Calculated properties

crystal; space group; case; functional; remark; result; measured
rocksalt yttrium nitride; Fm-3m; sheared by +3.6% between the [001] and [110] axes; rVV10; -; "strain energy per atom 7.410 meV per atom; shearing stress 4.411 GPa"; -
Ti2Si; P-62m; -; DFT (r2SCAN); -; "e-ph resistivity at room temperature (I ∥ ab) 68.05 micro-ohm cm; phonon-limited electrical resistivity ρc at room temperature 12.77 micro-ohm cm; EPC constant λ 0.175; electron mean free path at room temperature 8.489 nm"; -
chalcopyrite magnesium silicon phosphide; -; uniaxially strained by -1% along [110]; DFT (r2SCAN); -; static εr 10.0; -
Nb3Sb; Pm-3n; -; DFT (r2SCAN); -; bulk modulus 182 GPa; -
LuTaS4; C2/c; +1% uniaxial strain along [001]; optB88-vdW; -; calculated bandgap energy 0.53 eV; -
ordered In0.75Ga0.25Bi; P-43m; -; DFT (PBEsol); -; lowest optical phonon frequency at Γ (imaginary shown as negative) 18.37 cm⁻¹; -
potassium peroxide; P42/mnm; -; DD-RSH-CAM; -; "reflectance at 589 nm 3.668 %; 589 nm refractive index 1.474; extinction coefficient at 589 nm 0.000; 193 nm refractive index 1.618; extinction coefficient at 193 nm 0.156"; -
GeSbAs2; Cm; -; hybrid DFT (HSE06); doubtful: it includes the strain energy of another functional's geometry; formation energy 0.08 eV atom⁻¹; -
Sn3S4Se2; C2/m; -; HSE06+D3(BJ); -; calculated bandgap energy 1.62 eV; -
Sr6SiGeO2; Imm2; at 1.5 GPa; DFT (PBEsol); -; mean atomic volume 24.2 A^3/atom; -
CaSiTeO6; P-6c2; uniaxially strained by +4.5% along [0001]; r2SCAN+D3(BJ)-ATM; -; "lowest optical phonon frequency at Γ (imaginary shown as negative) 56.77 cm⁻¹; mean electronic dielectric constant ε∞ 3.148; zero-frequency electronic refractive index (directional average) 1.774; birefringence Δn (ne − no) -0.136"; -
AgPdSn2; P4/mmm; on the lattice of AgInSn2; DFT (r2SCAN); -; "nearest-neighbor distance averaged over all atoms 3.027 angstrom; mean bond length between the Pd site and its 12 nearest neighbours 3.058 angstrom"; -
ordered NbVGe0.5Si0.5; P4mm; -; hybrid DFT (HSE06); -; formation energy -0.70 eV atom⁻¹; -
Ga3BP4; R3m; -; GFN1-xTB (tight binding); -; mean atomic volume 20.0 A^3/atom; -
MgZrZn; P4/nmm; +3.6% biaxial strain in the (001) plane, other dimensions held; DFT (r2SCAN); -; "density of states N(E) averaged over approximately EF ± 0.2 eV 0.650 states/eV per atom; strain energy per atom 23.85 meV per atom; mean in-plane stress σ∥ (positive = tensile) 4.700 GPa"; -
Tl2MnCl5Br; I4mm; at the lattice parameters of Cs2MnCl5Br; DFT (PBEsol); without LO-TO splitting; top zone-centre optical mode 328 cm⁻¹; -
Ta2NbB4; Immm; -; DFT-LDA; -; mean atomic volume 10.1 A^3/atom; -
Ta2TiMo3; P4/mmm; -; PET-OMat-S (machine-learned potential); -; mean atomic volume 16.5 A^3/atom; -
ordered Hf0.25Zr0.75Pt2; Immm; -; hybrid DFT (HSE06); -; mean atomic volume 17.3 A^3/atom; -
Zr2Pt; Immm; -; PET-OMat-S (machine-learned potential); -; bulk modulus 135 GPa; -
PtPdAg4; Pmmm; -; DFT (r2SCAN); -; mean atomic volume 16.4 A^3/atom; -
TaTiSiC3; P3m1; -; hybrid DFT (HSE06); -; lowest optical phonon frequency at Γ (imaginary shown as negative) 107.8 cm⁻¹; -
wurtzite zinc telluride; P63mc; (11-20) in-plane biaxial strain of +2%; DFT (PBEsol); -; mean atomic volume 28.6 A^3/atom; unstrained ZnTe (P63mc): volume 27.59 Å³/atom (diffraction)
MgLu3O; Pm-3m; -; MACE-MPA-0 (machine-learned potential); -; "isotropic shear modulus μ (Hill approximation) 37.33 GPa; Young's modulus (Voigt–Reuss–Hill average) 97.04 GPa; C11 109.3 GPa; C12 66.51 GPa; C44 54.19 GPa; maximum zone-centre vibrational frequency of the computational cell 279.9 cm⁻¹"; -
CsRb2Bi; Fm-3m; -; HSE12s; -; calculated smallest valence-to-conduction band gap at the same k-point 0.818 eV; -
ZrNb3C4; Pm-3m; -; DFT (PBEsol); without LO-TO splitting; top zone-centre optical mode 657 cm⁻¹; -
LaFe2P2; I4/mmm; at 6 GPa; WC; -; density of states N(E) averaged over approximately EF ± 0.2 eV 0.684 states/eV per atom; -
rhombohedral BaTiO3; R3m; +1.6% biaxial strain in the (11-20) plane, other dimensions held; HISS; -; calculated bandgap energy 4.84 eV; unstrained BaTiO3 (P4mm): band gap 3.1 eV (bulk)
RbLiZnTe2; P3m1; -; DFT (PBEsol); -; "C13 13.43 GPa; C33 47.58 GPa; C44 15.08 GPa; VRH Poisson's ratio 0.262; isotropic aggregate VP 3.139 km s⁻¹; S-wave velocity of the polycrystalline material 1.784 km s⁻¹"; -
Ta3NbC2Se4; Cm; -; HSE06+D3(BJ); -; "density of states N(E) averaged over approximately EF ± 0.4 eV 0.164 states/eV per atom; E_mix (ref. Nb2CSe2 and Ta2CSe2, both R-3m) -2.718 meV per atom"; -
dicalcium silicate; P21/m; -; hybrid DFT (HSE06); -; calculated smallest valence-to-conduction band gap at the same k-point 6.008 eV; -
InGeTe2; R-3m; -; vdW-DF3-opt1; -; "density of states N(E) averaged over approximately EF ± 0.2 eV 0.432 states/eV per atom; mean magnitude of the group velocity on the Fermi surface 7.252 10⁵ m/s"; -